Calculated properties

Q: What does DFT-PBEsol give for the (110) surface plane of orthorhombic CaGa3Ru2 (#63) (6.0 Å slab)?
A: The work function φ is 3.9 eV.

Q: What does DFT-PBEsol give for tetragonal FeTi2V (#123)?
A: The lowest zone-center optical phonon frequency (negative if imaginary) is 170.9 cm⁻¹.

Task: estimate the rMS-RPBEl result for cubic Br6Cs2U (#225) (remark: doubtful: it includes the strain energy of another functional's geometry).
Answer: E_form -1.5 eV/atom

Task: estimate the DFT-PBEsol result for an Al_Ga center (site 3 of 4) in orthorhombic As5Ga6P (#25) (1-in-12 replacement).
Answer: calculated largest Eg near the Fermi energy 0.712 eV and calculated energy of the lowest unoccupied state relative to the highest occupied state 0.712 eV

Task: estimate the PET-OMAD-S (machine-learned potential) result for Zn3TeS2 (Cmc21).
Answer: polycrystalline transverse sound velocity 2.472 km/s and Debye temperature ΘD from the average sound velocity 294.2 K

Task: estimate the AK13 result for a V_Ga (q = 0) center in tetragonal AlBGa2N4 (#111) (32-atom host supercell).
Answer: total magnetic moment per cell 3 Bohr magnetons and largest atomic spin magnetic moment 0.495 Bohr magnetons

Task: estimate the r²SCAN+rVV10 result for the (001) surface plane of orthorhombic AlCu5Ni6 (#71) (5.3 Å slab).
Answer: work function φ 4.9 eV

Task: estimate the HISS result for the (001) surface plane of orthorhombic Ag2BaGeS4 (#23) (11.9 Å slab).
Answer: calculated Eg 2.8 eV
Experiment gives bulk Ag2BaGeS4 (I-42m) a band gap of 2.02 eV (powder, UV-Vis-NIR diffuse reflectance).

Q: What does DFT-r2SCAN give for monoclinic AlMo2W3 (#8)?
A: The V/N is 16 Å^3/atom.

Q: What does DFT-HSE06 give for cubic CoGaMnPt (#216)?
A: The net magnetic moment μ is 1.3 μB per atom.

Q: What does DFT-HSE06 give for the (010) surface plane of monoclinic Cu6NiPt (#12) (7.3 Å slab) (remark: doubtful: the k-mesh, or the interpolation on it, may be too coarse)?
A: The work function φ is 4.7 eV.

Q: What does GAM give for the (10-10) surface of AuAg5 (P-62m) (12.9 Å film)?
A: The calculated Eg is 0.0 eV.

Task: estimate the rMS-RPBEl result for orthorhombic Bi4O3STe2 (#21) (remark: doubtful: it includes the strain energy of another functional's geometry).
Answer: E_form -0.5 eV/atom

Q: What does DFT-r2SCAN give for the (010) surface of Sr2AuCu (P21/m) (6.7 Å film)?
A: The surface energy σ is 0.6 J/m2.

Task: estimate the DFT-PBEsol result for the (010) surface plane of orthorhombic Ag2S3Sb (#44) (11.8 Å slab) (remark: doubtful).
Answer: work function φ 5.3 eV

Q: What does DFT-PBEsol give for a P_N center (next to 3 Cr and 3 Ti) in rhombohedral CrN4Ti2Zr (#160) (1-in-16 replacement)?
A: The unit-cell edge length a is 3.068 Å, the c is 29.32 Å, the average nearest-neighbor distance at the 6-coordinate dopant site is 2.338 Å and the relative change in volume per atom is 2.933 %.

Task: estimate the vdW-DF-cx result for orthorhombic AlMn (#51).
Answer: N(E) within ~0.4 eV of EF 0.671 states/eV per atom, spin polarization near EF -31.78 % and largest atomic spin magnetic moment 2.187 Bohr magnetons
Experiment gives AlMn (τ, P4/mmm) an ordered moment of 1.94 μB (for Mn).

Task: estimate the HSEsol result for a W_i (q = 0) center in trigonal NbSe5Te3W3 (#156) (36-atom host supercell).
Answer: N(E) within ~0.4 eV of EF 0.121 states/eV per atom

Q: What does DFT-HSE06 give for the (11-20) surface of V2SnO6 (P-31m) (9.7 Å film)?
A: The EA is 5.1 eV.

Q: What does HISS give for the (11-20) surface plane of rhombohedral PdPt2Si4 (#166) (9.6 Å slab)?
A: The calculated Eg is 0.0 eV.

Task: estimate the DFT-PBEsol result for the (101) surface plane of tetragonal CoHf4P (#124) (6.1 Å slab).
Answer: EA 3.7 eV

Task: estimate the PET-OMat-S (machine-learned potential) result for a neutral Pd-on-Fe antisite in Fe2Pd6Au (Fmmm) (27-atom cell, from the pure elements).
Answer: energy of formation 0.1 eV

Q: What does HISS give for the (010) surface of CdGa4Bi4S (R3m) (8.9 Å film)?
A: The calculated Eg is 1.1 eV.

Q: What does PBEsol+U give for orthorhombic NiO2Sb (#20)?
A: The N(E) within ~0.2 eV of EF is 0.075 states/eV per atom, the spin polarization near EF is -81.78 % and the largest atomic spin magnetic moment is 0.985 Bohr magnetons.